Calculated properties

- beta-tin(IV) nitride: MACE-MPA-0+D3(BJ) (machine-learned potential) (remark: without LO-TO splitting) top zone-centre optical mode 730 1/cm
- cubic perovskite lead metastannate in Pm-3m, at 6 GPa: SevenNet-l3i5 (machine-learned potential) (remark: without LO-TO splitting) top zone-centre optical mode 683 1/cm
- Cd3ZnS3Se in R3m, +0.8% equibiaxial strain in (10-10): PET-OMat-S+D3(BJ) (machine-learned potential) (remark: without LO-TO splitting) top zone-centre optical mode 284 1/cm
- CuW in P4/mmm: DFT-LDA (remark: without LO-TO splitting) top zone-centre optical mode 256 1/cm
- RuPt in P4/mmm, -0.8% biaxial strain in the (001) plane: r2SCAN meta-GGA (remark: without LO-TO splitting) top zone-centre optical mode 207 1/cm
- Ag5InSnSb in Pmm2: DFT-LDA (remark: without LO-TO splitting) top zone-centre optical mode 162 1/cm
- Al3PAsSb in P3m1, at 8 GPa: GGA-PBE (remark: without LO-TO splitting) top zone-centre optical mode 453 1/cm
- rutile SnO2 in P42/mnm: GGA-PBEsol (remark: without LO-TO splitting) top zone-centre optical mode 734 1/cm [observed: highest zone-centre phonon = 782 cm⁻¹ (rutile, single crystal, B2g, Raman active)]
- HgIn in R-3m, +1.2% equibiaxial strain in (0001): PET-OMAD-S (machine-learned potential) (remark: without LO-TO splitting) top zone-centre optical mode 130 1/cm
- defect chalcopyrite zinc gallium selenide in I-4: GGA-PBE (remark: without LO-TO splitting) top zone-centre optical mode 241 1/cm [observed: highest zone-centre phonon = 259 cm⁻¹ (room-temperature Raman)]
- WC in Fm-3m, -1.5% biaxial strain in the (110) plane: MACE-MPA-0 (machine-learned potential) (remark: without LO-TO splitting) top zone-centre optical mode 161 1/cm
- HfTiTa2N4 in P2/m: SevenNet-l3i5 (machine-learned potential) (remark: without LO-TO splitting) top zone-centre optical mode 536 1/cm
- ordered Mg0.5Cd0.5Ag in Fm-3m: PET-OMAD-S (machine-learned potential) (remark: without LO-TO splitting) top zone-centre optical mode 216 1/cm
- ScLuBiAlO6 in R3: SevenNet-l3i5 (machine-learned potential) (remark: without LO-TO splitting) top zone-centre optical mode 653 1/cm
- Cd2HgZnSe4 in P3m1: Stillinger-Weber (force field) (remark: without LO-TO splitting) top zone-centre optical mode 312 1/cm
- ordered Sn0.75Ge0.25 in P-4m2: r2SCAN meta-GGA (remark: without LO-TO splitting) top zone-centre optical mode 214 1/cm